{"compound": "rock-salt vanadium nitride", "method": "DFT (LDA)", "volume per atom [Å³ per atom]": 8.3, "experiment": "volume = 8.82 Å³/atom (293 K, diffraction)"}
{"compound": "CdZnHg2Te4", "space_group": "P-42m", "system": "+2% uniaxial strain along [001]", "method": "DFT (LDA)", "volume per atom [Å³ per atom]": 31.9}
{"compound": "Ge5SiN8", "space_group": "I-4", "method": "DFT (LDA)", "volume per atom [Å³ per atom]": 10.8}
{"compound": "La2RuAlO6", "space_group": "P4/mmm", "system": "at 6 GPa", "method": "DFT-PBEsol", "volume per atom [Å³ per atom]": 11.1}
{"compound": "Chevrel-phase NaMo6Se8", "method": "GFN1-xTB (tight binding)", "volume per atom [Å³ per atom]": 20.2, "experiment": "volume = 20.66 Å³/atom (300 K, diffraction)"}
{"compound": "Pb2TiNbO6", "space_group": "P4/mmm", "system": "at 20 GPa", "method": "SevenNet-0 (machine-learned potential)", "volume per atom [Å³ per atom]": 11.9}
{"compound": "Al5PAs3Sb", "space_group": "Imm2", "system": "+2.4% isotropic strain within the (001) plane", "method": "DFT-PBE", "volume per atom [Å³ per atom]": 24.8}
{"compound": "VNb5N6", "space_group": "P-6m2", "system": "-2% isotropic strain within the (11-20) plane", "method": "PET-OMAD-S (machine-learned potential)", "volume per atom [Å³ per atom]": 9.9}
{"compound": "CsYCdN2", "space_group": "P-4m2", "method": "DFT-PBEsol", "volume per atom [Å³ per atom]": 23.9}
{"compound": "Ru2CoNi", "space_group": "P4/mmm", "method": "rSCAN", "volume per atom [Å³ per atom]": 12.3}
{"compound": "GaBS2", "space_group": "P-6m2", "method": "DFT (LDA)", "volume per atom [Å³ per atom]": 16.5}
{"compound": "PdNi3SiGe3", "space_group": "Pm", "method": "DFT-r2SCAN", "volume per atom [Å³ per atom]": 13.7}
{"compound": "Al2SeS", "space_group": "P3m1", "system": "+1.5% biaxial strain in the (0001) plane", "method": "PBE+D3(BJ)", "volume per atom [Å³ per atom]": 23.4}
{"compound": "B2NP", "space_group": "P3m1", "method": "PET-OMat-S (machine-learned potential)", "volume per atom [Å³ per atom]": 8.8}
{"compound": "HfCo6Ge6", "space_group": "P6/mmm", "method": "DFT-PBEsol", "volume per atom [Å³ per atom]": 12.8}
{"compound": "ordered Ga0.8Al0.2N", "space_group": "I-4m2", "system": "-0.75% isotropic strain within the (100) plane", "method": "DFT-PBE", "volume per atom [Å³ per atom]": 11.4}
{"compound": "TiSiO4", "space_group": "Cmmm", "system": "+1.6% uniaxial strain along [100]", "method": "rigid-ion Morse (force field)", "volume per atom [Å³ per atom]": 9.4}
{"compound": "magnesium germanium arsenide (MgGeAs2)", "space_group": "R-3m", "method": "DFT-r2SCAN", "volume per atom [Å³ per atom]": 19.9}
{"compound": "Cd5HgS6", "space_group": "P3m1", "method": "DFT-PBEsol", "volume per atom [Å³ per atom]": 24.9}
{"compound": "Ga3Al3N4Sb2", "space_group": "P3m1", "system": "at 4 GPa", "method": "rev-vdW-DF2", "volume per atom [Å³ per atom]": 14.9}
{"compound": "Sn5SbAs6", "space_group": "Cm", "system": "+1% isotropic strain within the (100) plane", "method": "PET-OMAD-S (machine-learned potential)", "volume per atom [Å³ per atom]": 24.8}
{"compound": "In3Ga5TeSe7", "space_group": "Cm", "system": "+2.4% isotropic strain within the (100) plane", "method": "MACE-MPA-0+D3(BJ) (machine-learned potential)", "volume per atom [Å³ per atom]": 28.4}
{"compound": "GaAlAsSb", "space_group": "R3m", "system": "-1% isotropic strain within the (10-10) plane", "method": "PET-MAD-S 1.6 (machine-learned potential)", "volume per atom [Å³ per atom]": 25.5}
{"compound": "Hf5Nb2N7", "space_group": "C2/m", "method": "DFT-r2SCAN", "volume per atom [Å³ per atom]": 11.4}